Calculated properties

## WZ indium phosphide
HSE06@PBE results
theoretical smallest direct gap: 1.395 eV
measured: InP (P63mc): band gap = 1.42 eV (nanostructure, 300 K, photoluminescence)

## rhombohedral Cd2SnGeO6 (R3), at 12 gigapascals
B3LYP results
theoretical band gap: 3.22 eV

## tetragonal Pt2CuAl6 (I4/mmm), (001) in-plane biaxial strain of +0.75%
PBE results
lattice constant a: 4.191 Å
lattice constant c: 17.62 Å
density: 6.605 g/cm³
mean distance to the nearest neighbour: 2.550 Å
shortest distance from Cu to its first shell of neighbours: 2.530 Å
longest distance from Cu to its first shell of neighbours: 2.530 Å

## Ge2SbAlS5, isolated sheet
HSE06 results
remark: doubtful
ionization energy: 4.92 eV